Calculated properties

crystal; symmetry; measured; method; result
K2InCl4F; P4/mmm; -; r2SCAN+rVV10; "conduction-band density-of-states effective mass 0.55 m₀; CB effective density of states at room temperature 1e+19 per cm³; energy distance from the lowest conduction band to the next 2.56 eV; hole eff. mass 1.9 m₀; DOS effective mass m*_DOS (holes) 2.8 m₀; effective density of states in the valence band at room temperature 1.2e+20 per cm³"
Y5PSe5; C2/m; -; r2SCAN+rVV10; bulk modulus B0 72 GPa
CaCuO2; Cmcm; -; r2SCAN+U; net magnetic moment μ 0.00 μB/atom
C7H7IN2O3; P-1; -; r2SCAN+rVV10; VB1–VB2 splitting 0.14 eV
YZnF5; C2/c; -; r2SCAN; formation energy from the elements -3.61 eV per atom
MgTi4S8; R-3m; -; r2SCAN; K 48.2 GPa
BiCo3O8; P21; -; r2SCAN+U; valence-band separation Ev1 − Ev2 within the VBM spin channel 0.01 eV
HfZr3Zn4; P4/mmm; -; r2SCAN; "D(EF) with spin-orbit interaction 0.17 per eV per atom; cohesive energy Ec including the spin-orbit interaction 3.89 eV per atom"
La2Pd4InSn; P-3m1; -; r2SCAN; "reflectance at a wavelength of 450 nm 36 %; reflectance at a wavelength of 550 nm 31 %; reflectance at a wavelength of 633 nm 47 %; reflectance at a wavelength of 650 nm 53 %"
Ba3Pt8Cu; R3m; -; r2SCAN; "bare intraband plasma frequency ħω_p 3.78 eV; minimum principal-axis bare plasma energy ħω_p,min 3.67 eV; energy of the lowest plasmon mode 11.58 eV; plasmonic quality factor −ε1/ε2 at 633 nm 0.06; fraction of incident sunlight absorbed by an opaque specimen 45 %; VLT (10 nm film) 25 %"
Cu3Ag5; P4mm; -; r2SCAN; "number of electrons in occupied 3d states per Cu atom 9.8; Cu 3d-band center vs. EF (occupied states) -2.69 eV; number of electrons in occupied 4d states per Ag atom 9.9; Ag 4d-band center vs. EF (occupied states) -4.93 eV"
Y3RhPd2InSn2; Amm2; -; r2SCAN; "real dielectric function ε1(633 nm) 7.3; ε″(633 nm) 18"
Bi2PdF8; C2/m; -; r2SCAN+rVV10; "pressure derivative of the band gap -19.2 meV/GPa; calculated band gap volume deformation potential 1.09 eV; logarithmic volume derivative of the magnetic moment 0.03; K 56.9 GPa"
ErFe4B; P6/mmm; volume = 12.77 Å³/atom (diffraction); r2SCAN; volume 12.9 Å^3/atom
C8H7NO3; Pc; -; r2SCAN+rVV10 shifted to the HSE06 gap; "real part of the refractive index for E ∥ b at 589 nm 1.64; principal index of refraction at λ = 589 nm with vibration direction 30° from c 1.84; real part of the refractive index at 589 nm with the electric field 30° off the a axis 2.18"
Sr3NiGe2O8; P-3m1; -; r2SCAN+U; "conduction-band density-of-states effective mass 8.4 m₀; CB effective density of states at room temperature 6.1e+20 per cm³; ΔE to next CB (same spin) 0.11 eV; hole eff. mass 2.4 m₀; DOS effective mass m*_DOS (holes) 5.4 m₀; effective density of states in the valence band at room temperature 3.2e+20 per cm³"